r2SCAN+rVV10 run on Ge4S5 (P-3m1, #164) finished: mass per unit volume = 4.26 g/cm^3, signed distance to the hull of all other phases (positive above) = 111 meV per atom, crystal binding energy relative to isolated atoms = 3.74 eV atom⁻¹, total DOS at the Fermi energy = 0.29 per eV per atom
r2SCAN+rVV10 run on CsGa5Sb6 (P42/nnm) finished: compression modulus = 38 GPa
HSEsol run on SiB4Se4 (I-4, #82) finished: static dielectric constant ε_0 = 8.6
DFT (r2SCAN) run on GeSeS (P21/c), (001) surface finished: ionization potential = 6.34 eV
strained cells' stresses (r2SCAN+rVV10) run on SnAlAuTe4 (I-4, #82), temperature: 600, bands: hse06, carriers: holes, doping: 19 finished: longitudinal elastic modulus (AMSET input) = 56 GPa
DFT (r2SCAN) run on LaGa(BO3)2 (R-3), (10-14) surface finished: ionization potential = 6.51 eV
r2SCAN+rVV10 run on TlSe-type indium monotelluride finished: compression modulus = 25 GPa; vs lab value: bulk modulus 28.7 GPa (high-pressure diffraction)
DFT (r2SCAN) run on Y2Ge3 (Fmmm) finished: V/N = 22.4 Å³ per atom
DFT (r2SCAN) run on calcite-type gallium borate (R-3c, #167), temperature: 300 finished: lattice thermal conductivity along the most conductive direction at 300 K (BTE, r2SCAN) = 17.49 W m-1 K-1, direction-averaged phonon thermal conductivity of the isotopically pure crystal at 300 K from the Boltzmann transport equation with r2SCAN = 17.44 W m-1 K-1, relative weight of four-phonon processes in the scattering of heat-conducting phonons at 300 K (r2SCAN Boltzmann transport) = 3.0 %, phonon mean free path at 50% cumulative lattice thermal conductivity at 300 K (BTE, r2SCAN) = 38.7 nm, κ_ph,a (300 K, r2SCAN BTE) = 16.91 W m-1 K-1, phonon thermal conductivity along b at 300 K from r²SCAN Boltzmann transport calculations = 16.91 W m-1 K-1
hybrid DFT (HSE06) run on MoTe2 (molybdenum ditelluride) (R-3m, #166) finished: calculated minimum direct band gap = 1.43 eV; vs lab value: MoTe2 (P63/mmc): smallest direct gap 1.06 eV (spectroscopic ellipsometry)
Boltzmann equation in r2SCAN run on BeSiO3 (Aem2, #39), temperature: 300 finished: orientation-averaged phonon thermal conductivity at 300 K from r²SCAN Boltzmann transport calculations = 35.30 W m-1 K-1, smallest principal value of the lattice thermal conductivity tensor at 300 K calculated with the r²SCAN functional = 27.0 W m-1 K-1, lattice thermal conductivity anisotropy ratio κ_max/κ_min at 300 K (BTE, r2SCAN) = 1.61, average phonon linewidth-to-frequency ratio at 300 K from the Boltzmann transport equation with r2SCAN = 0.81 %, off-diagonal fraction κ_OD/κ_L at 300 K (BTE, r2SCAN) = 0.89 %
derived from AMSET without the carriers' screening of phonons (r2SCAN's bands fitted to HSE06's, with spin-orbit coupling), and from the phonons' Boltzmann equation (r2SCAN) run on Th3P4-type Th3As4, temperature: 300 finished: n-type zT_max at 600 K with κ_lat extrapolated from 300 K = 0.52
DFT (r2SCAN) run on GdBiV2O8 (I-4m2) (remark: the magnetic order is undecided) finished: maximum local magnetic moment = 6.88 μ_B, saturation magnetization = 0.48 T, E(lowest non-FM order) − E(FM) = 0.0 meV per magnetic atom
DFT (r2SCAN) run on SnMgBi2SeS4 (P3m1, #156) finished: mass per unit volume = 5.63 g/cm^3, signed distance to the hull of all other phases (positive above) = 66 meV per atom, crystal binding energy relative to isolated atoms = 3.31 eV atom⁻¹
r2SCAN+rVV10, an upper bound run on Sn5P12S5 (Pm, #6) finished: stabilisation energy of the polar phase relative to the non-polar reference = 3.1 meV per atom
r2SCAN, quasi-harmonic to first order run on Mg2SiO4 (magnesium orthosilicate) (R-3, #148) finished: r2SCAN-calculated average linear thermal expansivity at T = 300 K = 1.1 ppm/°C, r²SCAN mean coefficient of linear thermal expansion (CLTE) between 300 and 1000 K = 2.8 ppm/°C, r2SCAN-calculated mean Grüneisen constant at 300 K = 0.16, thermal pressure coefficient αK_T at 300 K calculated with r²SCAN = 0.36 MPa/K; vs lab value: Mg2SiO4 (Pnma): Grüneisen parameter 1.29 (300 K, from measured expansion); Mg2SiO4 (olivine, Pnma): linear thermal expansion coefficient 11 10⁻⁶/K (293 to 1773 K)
DFT (r2SCAN) run on VBe2N3 (Cmc2_1, #36) finished: mass per unit volume = 3.54 g/cm^3, signed distance to the hull of all other phases (positive above) = 41 meV per atom, crystal binding energy relative to isolated atoms = 5.51 eV atom⁻¹
DFT (r2SCAN) run on BiNbO4 (bismuth niobate) (C2/c, #15), gap: HSE06, wavelength: 450, thickness: 500 finished: calculated Kane parameter E_p for the transition across the lowest direct bandgap = 2.35 eV
DFT (r2SCAN) run on TaCuLi2S4 (P-42m, #111), temperature: 300 finished: lattice thermal conductivity along the most conductive direction at 300 K (BTE, r2SCAN) = 7.80 W m-1 K-1, direction-averaged phonon thermal conductivity of the isotopically pure crystal at 300 K from the Boltzmann transport equation with r2SCAN = 4.28 W m-1 K-1, relative weight of four-phonon processes in the scattering of heat-conducting phonons at 300 K (r2SCAN Boltzmann transport) = 19.9 %, phonon mean free path at 50% cumulative lattice thermal conductivity at 300 K (BTE, r2SCAN) = 49.9 nm, κ_ph,a (300 K, r2SCAN BTE) = 2.50 W m-1 K-1, phonon thermal conductivity along b at 300 K from r²SCAN Boltzmann transport calculations = 2.50 W m-1 K-1
Kwant, on bands from HSE06 with spin-orbit coupling run on Ga2Zn2O5 (R3m, #160) (remark: or less) finished: peak forward tunneling current density = -6 log₁₀ of A/cm², tunneling current density at 0.3 V reverse bias = -6 log₁₀ of A/cm²
DFT (r2SCAN) run on BaNaBr3(100) surface (Pnma, #62) finished: specific surface energy = 0.27 J m⁻²
DFT-PBEsol run on BeTiGe (P6_3/mmc, #194) finished: mass per unit volume = 5.51 g/cm^3, signed distance to the hull of all other phases (positive above) = 32 meV per atom, total DOS at the Fermi energy = 0.25 per eV per atom
r2SCAN with the coupling to phonons run on Sc3ZrC3O (Pm-3m), spin-orbit: if heavy finished: r2SCAN electronic specific heat coefficient γ, including any spin-orbit correction = 6.85 mJ/(mol K²)
r2SCAN+U run on Ni15Ge2O19 (P-31m, #162) finished: shear elastic modulus = 59 GPa, Young's modulus (Y) = 156 GPa